CsOsO3N (Pnma): theory against experiment

### Volume
| source | value | notes |
|---|---|---|
| expt. | 20.53 Å³/atom | diffraction |
| r2SCAN+D3(BJ)-ATM | 20.21 Å³/atom | calculated |
| HSE06 | 21.84 Å³/atom | calculated |
| r²SCAN | 20.64 Å³/atom | calculated |
| PBEsol | 20.32 Å³/atom | calculated |